First-principles data

r2SCAN+D3(BJ) predicts that Ga at the Sn position (GaSn) in ZrTi<sub>2</sub>SnS<sub>8</sub> [#10] (substitution level 1/4) has a substitution energy E<sub>sub</sub> of 0.32 eV.
r2SCAN+D3(BJ)-ATM gives a (11-20)-oriented Y<sub>2</sub>CuAl<sub>3</sub> surface [#156] (thickness t = 8.9 Å) a computed band-gap energy of 0.00 eV.
SevenNet-0 (machine-learned potential) predicts that FeNi<sub>3</sub> [#69] has a cell volume per atom of 11.0 A^3/atom. In experiments on FeNi3 (Pm-3m), the volume is 11.14 Å³/atom (diffraction).
DFT-LDA gives InSeS [#8] (remark: doubtful: it includes the strain energy of another functional's geometry) a formation energy referenced to the C2/m phases of InSe<sub>2</sub> and InS<sub>2</sub> of 14.52 meV per atom.
r2SCAN+D3(BJ) predicts that a nanosheet of TaMoSe<sub>3</sub>Te [#8] (1 layer thick) has a ΔH<sub>f</sub> of -0.63 eV per atom.
r²SCAN gives a (11-20)-oriented MgAlB<sub>4</sub> surface [#191] (thickness t = 4.5 Å) a mean distance to the closest neighbouring atom of 1.912 Å, a separation of the film's two opposite outermost atomic planes of 3.371 Å and a closest atom–atom distance of 1.646 Å.
SevenNet-0 (machine-learned potential) gives a neutral B interstitial in Pt5Sn [C2/m] (36-atom cell, Pt-rich) a ΔE<sub>f</sub> of -0.55 eV.
r²SCAN gives In2Al4As5Sb [P3m1] an a-axis length of 8.322 Å and a unit cell dimension c of 20.59 Å.
GGA-PBEsol predicts that ZnAl2Se2S2 [P-42m] has a bulk modulus K of 52 GPa.
MACE-MPA-0+D3(BJ) (machine-learned potential) gives ordered MoSSe<sub>0.5</sub>Te<sub>0.5</sub> [#12] (remark: without LO-TO splitting) a maximum zone-center phonon frequency (no LO-TO splitting) of 411 cm⁻¹.
GGA-PBEsol gives a (001)-oriented TiIn surface [#51] (thickness t = 10.2 Å) an average DOS within approximately ±0.2 eV of the Fermi level of 1.498 states/eV per atom.
HSE predicts that a (100)-oriented CsBeF<sub>3</sub> surface [#19] (thickness t = 9.6 Å) has a computed band-gap energy of 7.79 eV.
GGA-PBEsol predicts that SmCsSe2 [R-3m] has a cell volume per atom of 33.0 A^3/atom.
GGA-PBEsol gives Ru<sub>5</sub>Ni<sub>2</sub> [#166] a C33 of 571.5 GPa, a C44 of 131.9 GPa, an isotropic Poisson ratio (VRH) of 0.275, a polycrystalline P-wave velocity of 6.612 km s⁻¹, a polycrystalline shear wave velocity of 3.684 km s⁻¹ and a θ<sub>D</sub> from the mean sound velocity of 523.6 K.
HSE predicts that Au substituting for Si in Co2ZrSi2 [I4/mmm] (1 in 10) has an average DOS within approximately ±0.4 eV of the Fermi level of 0.325 states/eV per atom.
HSE predicts that the (100) surface of CaSnO3 [Pnma] (8.5 Å film) has an E<sub>vac</sub> − E<sub>CBM</sub> of 4.08 eV.
PET-OMAD-S (machine-learned potential) predicts that a (11-20)-oriented Y<sub>2</sub>SSeH<sub>2</sub> surface [#164] (thickness t = 9.4 Å) has a specific surface energy of 1.21 J m-2.
r2SCAN+SOC predicts that In at the Ir position (InIr) in RuIrNi<sub>2</sub>Al<sub>4</sub> [#166] (substitution level 1/4) has an average DOS within approximately ±0.4 eV of the Fermi level of 0.460 states/eV per atom.
HSE gives the (100) surface of TaV2Co5 [I4/mmm] (3.6 Å film) a work function Φ of 4.30 eV.
r2SCAN+D3(BJ) gives Sn<sub>4</sub>PtS<sub>9</sub>Se [#156] an a-axis length of 3.650 Å and a unit cell dimension c of 29.10 Å.
r²SCAN predicts that Fe2CoAl4 [I4/mmm] has an a-axis length of 5.623 Å and a unit cell dimension c of 5.673 Å.
GGA-PBEsol gives Zr at the Hf position (ZrHf) in HfTaAl<sub>4</sub> [#216] (substitution level 1/4) a reflectance at 589 nm of 55.30 %, a n(589 nm) of 4.113, an extinction coefficient at 589 nm of 3.265, a n(193 nm) of 1.373 and an extinction coefficient at 193 nm of 2.795.
PET-OMAD-S (machine-learned potential) predicts that a (010)-oriented Pd<sub>8</sub>GaTe<sub>2</sub> surface [#2] (thickness t = 12.0 Å) has a specific surface energy of 0.96 J m-2.
BEEF-vdW gives Fe<sub>7</sub>Ga<sub>3</sub> [#12] (remark: doubtful: it includes the strain energy of another functional's geometry) a ΔH<sub>f</sub> of -0.11 eV per atom.
GGA-PBEsol gives Ni at the Li position (NiLi) in cation-ordered rock-salt Li<sub>3</sub>NbO<sub>4</sub> (substitution level 1/12) a substitution energy E<sub>sub</sub> of 4.01 eV.
r²SCAN predicts that a neutral F interstitial in HgZnSe2 [Pmn21] (32-atom cell) has a computed maximum bandgap in the neighbourhood of the Fermi energy of 0.457 eV and a computed E<sub>gap</sub> (HOMO-LUMO) of 0.000 eV.
PBEsol+SOC predicts that Y11ErO18 [P31m] (remark: doubtful) has a maximum spin magnetic moment on a single atom of 2.730 μ_B and a max. abs. orbital moment on a single atom of 3.307 μ_B.
HSE predicts that a (010)-oriented Ag<sub>2</sub>In<sub>2</sub>GeO<sub>6</sub> surface [#12] (thickness t = 9.5 Å) has a mean distance to the closest neighbouring atom of 2.001 Å, a separation of the film's two opposite outermost atomic planes of 7.685 Å and a closest atom–atom distance of 1.870 Å.
GGA-PBEsol gives a (110)-oriented RbInPo surface [#63] (thickness t = 8.9 Å) a specific surface energy of 0.34 J m-2.
HSEsol gives Mo3WReS9Te [Cm] a total magnetic moment per atom of 0.05 μB/atom.
HSE gives Mg<sub>3</sub>Cu<sub>8</sub>In [#8] an average DOS within approximately ±0.4 eV of the Fermi level of 0.330 states/eV per atom.
r2SCAN+D3(BJ)-ATM gives a neutral native Sr interstitial (Sr<sub>i</sub>) in SrPd<sub>4</sub>Si [#51] (24-atom simulation cell) an average DOS within approximately ±0.4 eV of the Fermi level of 0.385 states/eV per atom.